Task: estimate the GFN1-xTB (tight binding) result for ordered Sn0.25Ge0.375Si0.375 (space group Cm) (uniaxially strained by +2.4% along [100], zero transverse strain).
Answer: elastic strain energy 5.218 meV/atom and stress along the uniaxial loading direction (positive for tension) 2.731 GPa

Q: What does PBE+U give for Eu5 P6 Sn2 (space group Pbam)?
A: The formation energy from the elements is -0.9 eV atom⁻¹.

Task: estimate the SevenNet-0+D3(BJ) (machine-learned potential) result for ordered W0.5Mo0.5Se1.75Te0.25 (space group P3m1) (+2% isotropic strain within the (0001) plane).
Answer: volume 21 Å3/atom

Q: What does MACE-MPA-0 (machine-learned potential) give for Co1 Cu1 Ru2 (space group Pmmm) (-1.5% isotropic strain within the (001) plane)?
A: The elastic strain energy is 6.462 meV/atom and the mean biaxial stress (tension positive) is -5.518 GPa.

Q: What does PBEsol give for Co1 O6 Ru1 V2 (space group R3)?
A: The net magnetic moment μ is 0.3 μB per atom.

Task: estimate the r2SCAN result for La1 Nb1 O6 Pb2 (space group Pmm2) (-3% uniaxial strain parallel to [001]).
Answer: elastic strain energy 1.720 meV/atom and stress along the uniaxial loading direction (positive for tension) -1.026 GPa

Q: What does PBE+U give for AgVAs2O7 (space group P-1)?
A: The volume is 13 Å3/atom.

Q: What does PBEsol give for Cd2ZnS2Se (space group P3m1) (+2.25% biaxial strain in the (0001) plane)?
A: The volume is 25 Å3/atom.

Task: estimate the r2SCAN result for ordered Cd0.75Zn0.25Te0.5Se0.5 (space group Amm2) (uniaxially strained by -3.6% along [001], zero transverse strain).
Answer: calculated bandgap energy 1.0 eV

Task: estimate the PBEsol result for SrPbRu2O6 (space group Amm2) (+2.4% biaxial strain in the (001) plane).
Answer: volume 12 Å3/atom

Task: estimate the PBE result for AuAgAl4 (space group Cccm) (on the lattice of AuCuAl4).
Answer: D(E) averaged from about 0.4 eV below to about 0.4 eV above E_F 0.322 states/eV per atom

Q: What does LDA give for C1 Ge2 Pb1 (space group P3m1) (external pressure of 1.5 GPa)?
A: The volume is 18 Å3/atom.

Q: What does LDA give for rock-salt ZrN (space group Fm-3m)?
A: The C44 is 129.5 GPa.
In experiments on it, the C44 is 138 GPa (295 K, neutron scattering).

Q: What does r2SCAN give for β-Ti?
A: The volume is 17 Å3/atom.
When it is measured, the volume is 17.68 Å³/atom (298 K, diffraction).

Task: estimate the rev-vdW-DF2 result for MnNbS4 (space group Amm2).
Answer: longest Nb–X distance (X = first-shell neighbor) 2.464 Å

Q: What does r2SCAN give for C3 Si3 Sn2 Zr2 (space group P3m1)?
A: The volume is 17 Å3/atom.